At the r2SCAN+rVV10 level, tetragonal HfTe4 (space group #125) shows an incompressibility of 36 GPa.

At the DFT-r2SCAN level, monoclinic PdNi2Co3 (space group #12) shows an incompressibility of 210 GPa.

According to DFT-r2SCAN, orthorhombic Sn3Cu8Pd (space group #63) has an incompressibility of 126 GPa.

At the DFT-r2SCAN level, Li2Al2Ta2O9 (space group P-3c1) shows an incompressibility of 121 GPa.

According to DFT-r2SCAN, Li2ScGe2 (space group I4/mmm) has an incompressibility of 58 GPa.

According to DFT-r2SCAN, CsCl-type CoTi (without spin polarization) has an incompressibility of 195 GPa. Measurements on CoTi (Pm-3m) find a bulk modulus of 154 GPa.

According to DFT-r2SCAN, La2BC (space group C2/m) has an incompressibility of 36 GPa.

At the DFT-r2SCAN level, orthorhombic AuPdCa2 (space group #38) shows an incompressibility of 54 GPa.